DFT results

| compound | symmetry | case | expt. | theory | remark | result |
|---|---|---|---|---|---|---|
| gaseous HfCl(OMe) | - | name: chloro(methoxo)hafnium | - | PBE0-D3(BJ)//ωB97X-D3(BJ) | not checked against measurements; the spin-orbit correction may lower a closed shell slightly too much | vertical ionization energy 7.25 eV; adiabatic ionization energy 6.63 eV; vertical electron affinity 0.72 eV; adiabatic electron affinity 0.82 eV |
| monoclinic ZrO2 | P21/c | Cl on O's site next to N on O's site, charge 0, on the O site with 3 Zr at 2.05 to 2.16 Å and the O site with 4 Zr at 2.15 to 2.27 Å, atom: Cl with 5 Zr at 2.44 to 3.29 Å and 9 O at 2.63 to 3.04 Å, part of the defect | - | r2SCAN ΔSCF | such values missed their lab check, which had only other elements | core-level Cl 2p binding-energy shift (relative to Cl on O's site at charge +1) -0.17 eV; initial-state part of the Cl 2p shift (relative to Cl on O's site at charge +1) -0.16 eV; final-state (screening) part of the Cl 2p shift (relative to Cl on O's site at charge +1) -0.01 eV |
| LaRh<sub>2</sub>Si<sub>2</sub> | #139 | r2SCAN structure | - | r2SCAN | - | product ρλ of resistivity and mean free path (constant mean free path, along a) 19.9 ×10⁻¹⁶ Ω m²; product ρλ of resistivity and mean free path (constant mean free path, along c) 11.1 ×10⁻¹⁶ Ω m²; product ρλ of resistivity and mean free path (constant mean free path, from the conductivity's mean over directions) 15.8 ×10⁻¹⁶ Ω m² |
| ZnInGaO<sub>4</sub> | #160 | Ag at the Ga position | - | r2SCAN with HSE06 band edges | - | zero phonon line (hole capture at charge -1) 2.00 eV; relaxation energy (hole capture at charge -1) 0.72 eV; mean phonon energy (hole capture at charge -1) 57 meV; lower bound on the Huang Rhys factor (hole capture at charge -1) 12.6; classical barrier to nonradiative capture (hole capture at charge -1) 0.57 eV; emission width at 300 K (hole capture at charge -1) 0.53 eV |
| freestanding Al<sub>2</sub>O<sub>3</sub> thin film with (100) surfaces and 6 cation layers derived from the bulk θ structure (C2/m) | - | indexed on a 11.8 × 2.9 × 5.6 Å cell, 2×1 cell, with 2 HCl taken up on each face per 33 Å² cell | - | r2SCAN+rVV10 | not checked against measurements | mean Bader charge of OH bound to 3 cations (at the surface) -0.89 e |
| gaseous Co(CO)2(NO)(N2) | - | name: dicarbonyl(dinitrogen)(nitrosyl)cobalt | - | binary-encounter-Bethe (BEB) theory on Hartree-Fock orbitals with an ωB97M-V threshold | not checked against measurements; its ionization threshold is unsure; Hartree-Fock's electronic state may differ from DFT's; spin-contaminated | electron-impact ionization rate coefficient (Maxwellian electrons, kT = 2 eV) 2.8e-16 m³/s; electron-impact ionization rate coefficient (Maxwellian electrons, kT = 3 eV) 1.8e-15 m³/s; electron-impact ionization rate coefficient (Maxwellian electrons, kT = 5 eV) 1.1e-14 m³/s; electron-impact ionization rate coefficient (Maxwellian electrons, kT = 10 eV) 6.2e-14 m³/s |
| bare TiN(100) | - | reaction C2H5O* + H2O → EtOH + OH* at a full inhibitor layer of ethanol (bound by EtOH → C2H5O* + ½ H2; 6.7 per nm²), 1.78 nm² cell, gas at 10 Pa | - | transition-state theory on optB88-vdW//r2SCAN+rVV10 | r2SCAN+rVV10 missed its lab check on layers' densities and losses; the reference surface relaxed to a lower form | Arrhenius activation energy of the reaction from the adsorbed state (250 °C) 0.13 eV; log10 of the rate constant of the reaction from the adsorbed state in s⁻¹ (250 °C) 11.8; Arrhenius activation energy of desorption of the gaseous product (250 °C) 1.25 eV; log10 of the rate constant of desorption of the gaseous product in s⁻¹ (250 °C) 6.2; log10 of the reaction probability per collision (250 °C) -4.4 |
| amorphous SiBCN with 8% H (modelled as Si28B24N54C8H10) | - | reaction B-N + NH3 → B-NH2 + H-N of one molecule with one B-N bond, lowest found in a search over such bonds | - | r2SCAN+rVV10 | this method missed its lab check on reaction energies; the glass is a bond-switching model; this glass's gap and easiest reactions may be those of defects | reaction energy (from the free gas and the empty glass, negative if favourable) -2.26 eV |
| O-precovered W(110) (0.5 ML, 3-fold hollows, 2×1 overlayer) | - | reaction SiMe3(NMe2) → SiMe3* + NMe2* (dissociative adsorption), 1.13 nm² cell | - | r2SCAN+rVV10 | - | Bader charge of the reacting W atom at the transition state 0.67 e; Bader charge of the reacting O atom at the transition state -1.35 e; Bader charge of the reacting Si atom at the transition state 2.94 e; Bader charge of the reacting N atom at the transition state -1.23 e |
| short-circuited CoSi<sub>2</sub>/o-Hf<sub>0.5</sub>Zr<sub>0.5</sub>O<sub>2</sub>/CoSi<sub>2</sub> heterostructure (polar Pca2_1 phase, Si-terminated electrodes, all layers (001)-oriented) | - | 8 cation planes thick, ordered alloy, fluorite-type CoSi2 strained to fit the film, abrupt single-domain model, polarization counted from cubic fluorite, with 1 O removed for each outermost cation at its top interface, at the bottom electrode | - | TASK on r2SCAN+rVV10 geometries | the same calculation in r2SCAN+rVV10 missed its lab check; the electrode is strained by up to 5.1%; includes any change in the interface's bonding | change in the electron barrier on polarization switching (pointing away from the electrode minus toward it) -0.28 eV |
| Ru | P63/mmc | free-standing 1.07 nm thick (0001) film, 5 atomic layers, with 7.9 N atoms/nm² adsorbed in an ordered layer on the top face, 300 K, current along [11-20], by projection on atomic spheres | - | r2SCAN | - | share of the ballistic conductance (on the adsorbed N) 1.5 %; share of the ballistic conductance (layer 1 from the top) 19.4 %; share of the ballistic conductance (layer 2 from the top) 19.2 %; share of the ballistic conductance (layer 3 from the top) 17.6 %; share of the ballistic conductance (layer 4 from the top) 17.0 %; share of the ballistic conductance (layer 5 from the top) 25.3 % |
| abstraction reaction ZnCl<sub>2</sub> + SiCl<sub>3</sub> → ZnCl + SiCl<sub>4</sub> in the gas phase | - | - | - | transition-state theory with Eckart tunneling on r2SCAN-D4//ωB97X-D3(BJ) | - | log10 of the rate constant in cm³ molecule⁻¹ s⁻¹ (100 °C, high-pressure limit) -15.1; log10 of the rate constant in cm³ molecule⁻¹ s⁻¹ (200 °C, high-pressure limit) -14.8; log10 of the rate constant in cm³ molecule⁻¹ s⁻¹ (300 °C, high-pressure limit) -14.6; log10 of the rate constant in cm³ molecule⁻¹ s⁻¹ (400 °C, high-pressure limit) -14.5 |
| isolated neutral P–Zn diatomic system | - | lowest electronic state found, head-on collision, by centre-of-mass energy | - | scalar-relativistic MP2 | not checked against measurements | distance of closest approach (at 1000 eV) 0.4775 Å; distance of closest approach (at 3000 eV) 0.319 Å |
| gas-phase reaction Mg(C5Me5)2 → Mg(C5Me5) + C5Me5 | - | - | - | a collision-limit estimate on ωB97M(2)//PBE0-D3(BJ) | not checked against measurements | log10 of an upper bound on the high-pressure rate constant in s⁻¹ (200 °C) -12.8; log10 of an upper bound on the high-pressure rate constant in s⁻¹ (300 °C) -6.8; log10 of an upper bound on the high-pressure rate constant in s⁻¹ (400 °C) -2.5 |
| (111) surface of silicon with every outermost atom terminated by a single hydrogen atom | - | etch step (*Si)Ge(OH)3 + HF(g) → *SiH + GeF(OH)3(g) (HF breaking the last Ge-Si back bond), 1.15 nm² cell | - | r2SCAN+rVV10 | - | change in the cell's outward dipole (at the transition state, from the surface before the step) -0.16 e Å; Hirshfeld charge of the reacting Si atom (at the transition state) 0.04 e; Hirshfeld charge of the reacting Ge atom (at the transition state) 0.54 e; Hirshfeld charge of the reacting F atom (at the transition state) -0.23 e; Hirshfeld charge of the reacting H atom (at the transition state) 0.01 e; change in the cell's outward dipole (after the step, with any gaseous product gone, from the surface before the step) 0.07 e Å |
| amorphous Si<sub>3</sub>N<sub>4</sub> surface with 4.3 NH<sub>2</sub> nm⁻² and 4.3 NH nm⁻² | - | reaction N-H* + PH2(tBu) → N-PH(tBu)* + H2 (PH2(tBu) = (tert-butyl)phosphine), 1.16 nm² cell, gas at 10 Pa | - | transition-state theory on rev-vdW-DF2//r2SCAN+rVV10 | this method missed its lab check on sticking probabilities; its edge-sharing tetrahedra may be unusually reactive; one patch of a glass that a learned potential made; the slab has a lower form; with estimated vibrations | log10 of the net rate per site in s⁻¹, ignoring competing reactions (150 °C) -21.1; log10 of the net rate per site in s⁻¹, ignoring competing reactions (250 °C) -17.3; log10 of the net rate per site in s⁻¹, ignoring competing reactions (350 °C) -14.7; log10 of the net rate per site in s⁻¹, ignoring competing reactions (450 °C) -12.8 |
| isolated Sn atom on defective free-standing ML 1T-ZrS<sub>2</sub> (one V_S, upper S sublayer) | - | where it lands from above | - | r2SCAN+rVV10 | this method missed its lab check | height above the sheet's mid-plane 2.52 Å |
| reaction RuSi(s) + SiH2Cl2(g) → 1/2 Ru2Si3(s) + 1/2 SiCl4(g) + H2(g) | - | - | - | r2SCAN+rVV10//rev-vdW-DF2 | not checked against measurements | electronic reaction energy -0.33 eV; reaction free energy with each gas at 1 bar (200 °C) -0.50 eV; reaction free energy with each gas at 1 bar (300 °C) -0.53 eV; reaction free energy with each gas at 1 bar (400 °C) -0.56 eV |
| amorphous indium zinc oxide with an atomic In:Zn ratio of 1:1 | - | O atom (neighbours Zn at 1.93 Å (which has 4 O), In at 2.08 Å (5 O), Zn at 2.12 Å (4 O), In at 2.24 Å (6 O); 2.93 Å from the defect) at an O vacancy (charge +2; the missing O was bonded to 1 In and 3 Zn; nearest metals Zn at 2.3 Å, Zn at 2.3 Å, Zn at 2.5 Å, In at 2.5 Å and Zn at 3.0 Å) | - | r2SCAN ΔSCF | not checked against measurements; a learned potential made the glass; without the cell's charged background, about 0.2 eV higher per unit of positive charge | core-level O 1s binding-energy shift (relative to its element's mean in the defect-free film) 0.14 eV |
| α-quartz SiO<sub>2</sub> | - | S at the O position, charge +1, spin 1/2, about C1 symmetry, nucleus: O with 2 Si at 1.59 to 1.63 Å, 2.87 Å from the atom with the most spin | - | r2SCAN on HSE06 geometries | - | quadrupole coupling eQVzz/h of ¹⁷O -4.71 MHz; net spin on the atom (in its Voronoi cell) 0.036 electrons |
| pristine Pt(111) compared to a-HfO<sub>2</sub> with a surface OH density of 6.7 per nm² | - | initial uptake of tetrakis(dimethylamido)hafnium after the inhibitor bis(dimethylamino)dimethylsilane (100 Pa; a layer with a one-molecule gap in each cell wherever it stays), precursor at 10 Pa | - | transition-state theory on optB88-vdW//r2SCAN+rVV10 (no better than guessing on published processes) | r2SCAN+rVV10 missed its lab check on sticking probabilities; first steps on ideal surfaces, not a film's selectivity; one patch of a glass that a learned potential made; this approach missed its lab check on selectivity; uptake on HfO2 may be too high; uptake on Pt(111) may be too high | log10 of the uptake rate on Pt(111) over that on HfO2 (150 °C) 0.0; log10 of the uptake rate on Pt(111) over that on HfO2 (250 °C) 0.0; log10 of the uptake rate on Pt(111) over that on HfO2 (350 °C) 0.0 |
| gaseous MoH2Cl2⁺ | - | quartet, rearranged, cation of: dichlorodihydridomolybdenum | - | ωB97M-V//ωB97X-D3(BJ) | a ground state's spin is unsure | electronic energy of the doublet relative to the quartet 0.16 eV |
| non-crystalline In–Ga–Zn oxide with [In]:[Ga]:[Zn] = 5:1:3 | - | In atom (neighbours O at 2.10, 2.23, 2.24, 2.30 and 2.35 Å; H at 1.85 Å; nearest metal In at 3.12 Å; 1.85 Å from the defect) at an O vacancy holding one H (charge +1; as H on metal; the missing O was bonded to 3 In and 1 Zn; nearest metals In at 2.0 Å, In at 2.4 Å, In at 2.5 Å, Zn at 2.9 Å and In at 3.4 Å) | - | LAK ΔSCF on r2SCAN geometries | not checked against measurements; a learned potential made the glass; the structure isn't a minimum in HSE06; without the cell's charged background, about 0.2 eV higher per unit of positive charge | core-level In 3d binding-energy shift (relative to its element's mean in the defect-free film) -0.04 eV |
| the aqueous cleavage of the Si-N bond of Si(OSiH3)2(OH)-NHSiH3 (a cluster model of silicon oxynitride) by HF with H3O⁺ | - | 3 further explicit waters, etchant at 1 mol/L, its parts already together, associative path | - | ωB97M-V/SMD//B3LYP-D4 | this method missed its lab check; ωB97M-V's Si-N barriers are far below those from measured etch rates | gas-phase electronic part of the Gibbs energy barrier at 25 °C -119.7 kJ/mol; continuum solvation part of the Gibbs energy barrier at 25 °C 72.7 kJ/mol; zero-point part of the Gibbs energy barrier at 25 °C 15.4 kJ/mol; thermal enthalpy part of the Gibbs energy barrier at 25 °C -1.1 kJ/mol; entropic (-TΔS) part of the Gibbs energy barrier at 25 °C 60.2 kJ/mol |
| non-crystalline In–Ga–Zn oxide with [In]:[Ga]:[Zn] = 2:1:1 | - | In atom (bonded to 5 O; 3.49 Å from the defect) at interstitial H (charge +1; as a hydroxyl; nearest metals In at 2.7 Å, In at 2.7 Å, In at 2.8 Å, In at 3.2 Å and Ga at 3.4 Å) | - | HSE06 on r2SCAN geometries | such values missed their lab check, which had only other elements; a learned potential made the glass | quadrupole coupling C_Q of ¹¹⁵In -72 MHz |
| YGaI | #164 | - | a = 4.179, c = 11.434 Å (experimental cell quoted from ICSD 417149) | r2SCAN | without dispersion, so weakly bound layers or chains may lie too far apart | lattice constant a 4.180 Å; lattice constant c 11.802 Å |
| In<sub>2</sub>O<sub>3</sub> in the amorphous phase | - | O atom (bonded to 3 In; 3.61 Å from the defect) at interstitial H (charge -1; as a hydroxyl; nearest metals In at 2.7 Å, In at 2.8 Å, In at 2.9 Å, In at 3.0 Å and In at 3.1 Å) | - | r2SCAN | such values missed their lab check; a learned potential made the glass; it may ionize in a larger cell; metals trap two of the electrons, and in HSE06 such forms are almost never as stable as charge +1 | quadrupole coupling C_Q of ¹⁷O 5.00 MHz; field-gradient asymmetry η 0.24 |
| molybdenum impurity at the Σ5 (210)[001] symmetric tilt boundary in fcc iridium | - | 1.21 solute atoms per nm² | - | PBEsol | the same calculation in r2SCAN missed its lab check | segregation energy from its most stable site in bulk Ir (negative if bound) (most stable site) -0.09 eV |
| non-crystalline In–Ga–Zn oxide with [In]:[Ga]:[Zn] = 3:1:1 | - | In atom (bonded to 6 O at 2.15 to 2.32 Å), defect-free, quenched sample 3 | - | HSE06 on r2SCAN geometries | such values missed their lab check, which had only other elements; a learned potential made the glass | quadrupole coupling C_Q of ¹¹⁵In -149 MHz |
| gas-phase reaction HfCl4 + Si(OH)2(OSiH3)2 → Hf(OSi(OH)(OSiH3)2)Cl3 + HCl | - | second reactant: a molecular model of a geminal silanol; surface modeled: silica | - | ωB97X-D3(BJ) | - | H-Cl distance (new bond in the second product) 1.28 Å; H-Cl Mayer bond order (new bond in the second product) 0.99 |
| reaction Ti(N(CH3)2)2Cl2* + SiI3* → Ti(N(CH3)2)2Cl* + SiClI3* on Si-terminated C54-TiSi2(111) | - | - | - | harmonic transition-state theory on r2SCAN+rVV10//rev-vdW-DF2 | the same calculation in rev-vdW-DF2 missed its lab check on barriers; a lower path, on which other bonds change too, may exist; further bonds break past the saddle | log10 of the forward rate constant in s⁻¹ (200 °C, per site at unit coverages) -5.0; log10 of the forward rate constant in s⁻¹ (300 °C, per site at unit coverages) -1.8; log10 of the forward rate constant in s⁻¹ (400 °C, per site at unit coverages) 0.4; log10 of the backward rate constant in s⁻¹ (300 °C, per site at unit coverages) 10.1 |
| reaction AlH3(N(CH3)3)* → AlH2(N(CH3)3)* + H* on Al-terminated γ-TiAl(110) | - | - | - | r2SCAN+rVV10//rev-vdW-DF2 | this method puts whole depositions too far uphill; the slab's lower magnetic state isn't used | reaction energy (each species adsorbed separately) -0.30 eV |